Computed values

According to SevenNet-l3i5 (machine-learned potential), MoWO4 (P4/mmm) has a volume of 11 Å³ per atom.
At the optB88-vdW level, Bi3Br2ISr6 (#12) (biaxially strained by +3% in the (001) plane) shows an energy relative to the unstrained cell of 9.564 meV/atom and a mean in-plane stress, positive in tension of 1.240 GPa.
At the optB86b-vdW level, F6OsRb (#166) shows a computed band gap of 1.2 eV.
Measurements on C2CuK (P42/mmc) find a = 4.908 Å (X-ray powder diffraction). According to HSE06, C2CuK (#131) has a lattice constant a of 4.920 Å, a lattice constant c of 7.825 Å, a density of 2.221 g/cm³ and a mean distance to the nearest neighbour of 1.881 Å.